DFT results

* GST124 (space group R-3m): PBE density of states within about 0.4 eV of the Fermi level 0.449 states/eV per atom
* K2O (space group P-3): PBE volume 21.6 Å³/atom; vs measured: K2O (Fm-3m): volume = 22.22 Å³/atom (diffraction)
* Ir2Co3 (space group Immm), (001) surface plane, 6.5 Å film: BLYP (remark: doubtful: it includes the strain energy of another functional's geometry) surface energy 2.23 J/m2
* MgPt2In3 (space group R3m): r²SCAN density of states within about 0.4 eV of the Fermi level 0.358 states/eV per atom
* Na6Cl5I (space group Cmmm), neutral sodium vacancy (VNa) (site 1 of 4), 24-atom cell: PBEsol mean outward shift of the defect site's first shell of neighbours -0.039 Å, largest shift of a host atom 0.459 Å
* chalcopyrite copper aluminum diselenide, (110) surface plane, 8.0 Å film: PBE electron affinity 3.89 eV
* mohite (dicopper tin trisulfide), (010) surface plane, 5.6 Å film: r²SCAN (remark: doubtful: it includes the strain energy of another functional's geometry) surface energy 0.49 J/m2
* PdNiGe (space group P4/nmm), neutral Pd-on-Ge antisite, 24-atom cell, from the pure elements: PW91 (remark: doubtful: it includes the strain energy of another functional's geometry) formation energy 2.29 eV
* TaWMo2 (space group Fm-3m), manganese-for-molybdenum substitution (MnMo), 1 in 16: PBE density of states within about 0.4 eV of the Fermi level 0.492 states/eV per atom
* PtNiSi (space group F-43m), (110) surface, 5.8 Å film: PET-OMat-S (machine-learned potential) surface energy 1.47 J/m2
* CuAsN2 (space group I-42d), Si substituting for As, 1 in 8: LDA lattice constant a 4.503 Å, lattice constant c 8.415 Å, mean distance from the doped site to its 4 nearest neighbours 1.744 Å, change in volume per atom -1.409 %
* Na5H7Se4O18 (space group P-1), tellurium-for-selenium substitution (TeSe) (site 1 of 2), 1 in 4: PBE+D3 calculated widest gap near the Fermi level 2.527 eV, calculated gap between filled and empty levels 2.527 eV
* KYS2 (space group R-3m), (11-20) surface, 8.1 Å film: PET-MAD-S 1.6 (machine-learned potential) surface energy 0.77 J/m2
* Ag2PbGeS4 (space group Aem2): PBEsol lattice constant a 7.138 Å, lattice constant b 7.551 Å, lattice constant c 14.07 Å, density 5.464 g/cm³, mean distance to the nearest neighbour 2.353 Å, mean distance from Ge to its 4 nearest neighbours 2.256 Å
* Cd4TeSe3 (space group P-43m): PBEsol volume 29.7 Å³/atom
* TiNbO4 (space group Cmmm), (010) surface, 10.1 Å film: RPBE work function 3.92 eV
* Au2Bi (space group Fd-3m), neutral Bi-on-Au antisite, 24-atom cell, Bi-rich: PET-MAD-S 1.6 (machine-learned potential) formation energy 0.90 eV
* rocksalt magnesium oxide, (110) surface plane, 11.9 Å film: r2SCAN+rVV10 ionization energy 4.86 eV; vs measured: MgO (Fm-3m): ionisation energy = 6.7 eV (MIES)
* Cd4Te3Se (space group R3m), neutral cadmium vacancy (VCd) (site 2 of 2), under -3% of biaxial strain in the (111) plane, 32-atom cell: r²SCAN calculated widest gap near the Fermi level 1.090 eV, calculated gap between filled and empty levels 0.000 eV
* MgTaN2, (110)-cut slab, about 9 Å thick ({100} on the underlying cubic axes): PBEsol calculated band gap 0.00 eV
* InGaN2 (space group I-42d), (110) surface plane, 5.1 Å film: PBE surface energy 1.47 J/m2
* hexagonal rhenium diboride, iron-for-rhenium substitution (FeRe), 1 in 8: PBE density of states within about 0.4 eV of the Fermi level 0.235 states/eV per atom
* CoAuIn4 (space group R-3m), (11-20) surface plane, 6.8 Å film: PBE surface energy 0.71 J/m2
* nickel oxide (space group Fm-3m), (001) surface plane, 8.2 Å film: PBE (remark: doubtful) calculated band gap 0.00 eV; vs measured: bulk NiO (rocksalt (cubic), Fm-3m): band gap = 4.0 eV
* TiW2NbSi4 (space group Pmm2), neutral Ti-on-W antisite (next to 4 Nb, 6 Si and 2 W), 32-atom cell: r²SCAN density of states within about 0.4 eV of the Fermi level 0.410 states/eV per atom
* BiSbSeTe2 (space group R3m), free-standing 2D crystal, 3 layers: r²SCAN (remark: doubtful) ionization energy 4.79 eV
* Hf2NP (space group R-3m), (11-20) surface plane, 3.4 Å film: PBE calculated band gap 0.00 eV
* ZrSnS3Se (space group P3m1), nitrogen-for-selenium substitution (NSe), 1 in 4: r2SCAN+D3(BJ) substitution energy 2.54 eV
* TiZrCN (space group R3m): r²SCAN density of states within about 0.4 eV of the Fermi level 0.286 states/eV per atom
* c-titanium disulfide, (001) surface plane, 7.4 Å film: PBE mean distance to the nearest neighbour 2.349 Å, distance between the film's outermost nuclei 5.324 Å, shortest distance between two atoms 2.310 Å
* Mn2ZnS3 (space group Immm), (001) surface plane, 21.4 Å film: LDA (remark: not the ground state) net magnetic moment 1.49 μB/atom
* silicon carbide (space group R3m), neutral carbon vacancy (VC), under +2% of biaxial strain in the (111) plane, 54-atom cell: rSCAN calculated widest gap near the Fermi level 1.564 eV, calculated gap between filled and empty levels 0.000 eV; vs measured: undoped SiC (α (hexagonal), P63mc): band gap = 3.0 eV